Calculated properties

Task: estimate the HSE06 hybrid DFT result for CaGe2 (calcium digermanide) [P-3m1, no. 164].
Answer: calculated bandgap 0.00 eV

Task: estimate the GGA-PBEsol result for Li4CaN2 [I41/amd, no. 141] ((001)-plane biaxial strain: -1.2%).
Answer: lattice parameter a 3.694 Å, length of lattice vector c 25.46 Å, ρ 1.833 g/cm³, average nearest-neighbor distance ⟨dNN⟩ 2.007 Å, minimum first-shell distance around Li 1.848 Å and distance from lithium to the furthest atom in its first coordination sphere 2.157 Å

Task: estimate the GGA-PBEsol result for CdZn2S2Te [Imm2, no. 44] (remark: doubtful: it includes the strain energy of another functional's geometry).
Answer: formation energy -0.57 eV/atom

Q: What does rVV10 give for ZrSeTe [P63mc, no. 186]?
A: The elastic constant C44 is 5.19 GPa and the polycrystalline Poisson's ratio ν (Hill average) is 0.320.

Q: What does WC give for WCu5 [P6322, no. 182] (under 9 GPa)?
A: The DOS within ~0.4 eV of EF is 0.624 states/eV per atom.

Task: estimate the GGA-PBE result for Ga7P6As [Imm2, no. 44] (under uniaxial strain of +1% in the [100] direction).
Answer: lattice parameter a 3.958 Å, b-axis length 27.41 Å, length of lattice vector c 5.510 Å, ρ 4.161 g/cm³, average nearest-neighbor distance ⟨dNN⟩ 2.390 Å and minimum first-shell distance around Ga 2.379 Å

Q: What does GGA-PBE give for Ge7Si3 [R3m, no. 160] (under 2 GPa)?
A: The directionally averaged hole effective mass (harmonic mean) is 0.091 mₑ.

Task: estimate the r²SCAN+rVV10 result for a 2D form of MoS2 (molybdenum disulfide).
Answer: work function 5.93 eV

Q: What does GGA-PBEsol give for Lu4IrAuAg2 [R-3m, no. 166] (ε = -3.6% along [0001], all other strain components zero)?
A: The calculated bandgap is 0.00 eV.

Task: estimate the AM05 result for PbSi3CGe3 [Pmm2, no. 25] (remark: doubtful: it includes the strain energy of another functional's geometry).
Answer: formation energy 0.32 eV/atom

Task: estimate the PBEsol0 result for Na2Au2TeSe [P4mm, no. 99] (under 1.5 GPa) (remark: doubtful: the k-mesh, or the interpolation on it, may be too coarse).
Answer: calculated direct band gap 0.675 eV

Q: What does GGA-PBEsol give for In6Se7 [P21/m, no. 11] (under uniaxial strain of +1% in the [100] direction)?
A: The atomic volume is 25.4 A^3/atom.
Experiment gives unstrained In6Se7 (P21) a volume of 25.55 Å³/atom (diffraction).

Q: What does GLLB-SC give for AlPO4 (aluminum phosphate) [I-4, no. 82]?
A: The calculated direct band gap is 10.41 eV.

Task: estimate the HSE06@PBE result for MgPbO2 [P4mm].
Answer: calculated bandgap 2.48 eV

Task: estimate the r2SCAN meta-GGA result for altaite (lead telluride).
Answer: atomic volume 34.9 A^3/atom
When it is measured, the volume is 29.18 Å³/atom (diffraction).

Task: estimate the GGA-PBEsol result for ScTaO4 [Pnc2].
Answer: polycrystalline transverse sound velocity 3.275 km/s and θD from the mean sound velocity 483.0 K

Q: What does GGA-PBEsol give for Zr3HfO8 [P-4m2, no. 115] ((110)-plane biaxial strain: +1.5%)?
A: The atomic volume is 11.3 A^3/atom.

Task: estimate the DFT-LDA result for InTe [P63/mmc] (remark: doubtful: the gap is so narrow that the bands may be crossed or inverted).
Answer: calculated bandgap 0.13 eV
In experiments on InTe (P63/mmc), the band gap is 2.1 eV (film, 1 layer, scanning tunnelling spectroscopy).

Q: What does GGA-PBE give for Zr3GeO8 [I-42m, no. 121] (under uniaxial strain of -0.5% in the [100] direction)?
A: The atomic volume is 11.2 A^3/atom.
Measurements on unstrained Zr3GeO8 (I-42m) find a volume of 10.91 Å³/atom (diffraction).

Q: What does SevenNet-l3i5 (machine-learned potential) give for La2FeAlO6 [P4/mmm] (remark: without LO-TO splitting)?
A: The top zone-centre optical mode is 635 cm⁻¹.

Q: What does GGA-PBEsol give for Sr2Ti2Bi2OF2 [I4/mmm, no. 139]?
A: The atomic volume is 19.8 A^3/atom.

Task: estimate the GGA-PBEsol result for MgS (magnesium sulfide) [P63mc, no. 186] (under 1.5 GPa).
Answer: static dielectric constant κ 6.5
As measured, MgS (rock salt, Fm-3m) at ambient pressure has a static permittivity of 11.

Q: What does GGA-PBEsol give for GeSiC2 [R3m, no. 160]?
A: The atomic volume is 11.1 A^3/atom.

Task: estimate the PBE+D3(BJ) result for CdI2-type hafnium disulfide (ε = +2% along [11-20], all other strain components zero).
Answer: average nearest-neighbor distance ⟨dNN⟩ 2.534 Å, minimum first-shell distance around S 2.534 Å and distance from sulfur to the furthest atom in its first coordination sphere 2.549 Å

Task: estimate the GGA-PBEsol result for MgZnO2 [Pmn21, no. 31] (under 10 GPa).
Answer: atomic volume 11.1 A^3/atom

Q: What does GGA-PBE give for HfZr2O6 [C2, no. 5] (under uniaxial strain of -2% in the [001] direction)?
A: The lattice parameter a is 10.85 Å, the b-axis length is 6.264 Å, the length of lattice vector c is 6.684 Å, the ρ is 3.342 g/cm³, the average nearest-neighbor distance ⟨dNN⟩ is 1.959 Å and the minimum first-shell distance around O is 1.958 Å.

Task: estimate the GGA-PBEsol result for Y2Sc3AlN6 [Cm, no. 8] (remark: doubtful: it includes the strain energy of another functional's geometry).
Answer: formation energy -1.83 eV/atom

Q: What does rev-vdW-DF2 give for 2H-tungsten ditelluride [P63/mmc, no. 194]?
A: The atomic volume is 25.8 A^3/atom.

Q: What does BLYP give for cubic perovskite BaFeO3 (ferromagnetic (111) planes stacked antiferromagnetically)?
A: The DOS within ~0.4 eV of EF is 0.350 states/eV per atom, the largest atomic spin magnetic moment is 2.997 μ_B and the energy difference E − E(FM start) is 205.3 meV per Fe atom.

Q: What does PBE+U give for BaLu2MnF10 [I4/mmm]?
A: The atomic volume is 13.2 A^3/atom.

Task: estimate the GGA-PBEsol result for SrAl2Si2 [P-3m1] (+2% uniaxial strain along [0001]).
Answer: frequency of the lowest Γ-point optical mode (negative values denote imaginary frequencies) 106.5 cm⁻¹

Task: estimate the GGA-PBEsol result for L21 LuCu2In (shear strain of +2.25% between the [110] and [001] directions).
Answer: DOS within ~0.2 eV of EF 0.330 states/eV per atom, average Fermi velocity 7.149 10⁵ m/s, strain energy 1.514 meV per atom and shearing stress 1.363 GPa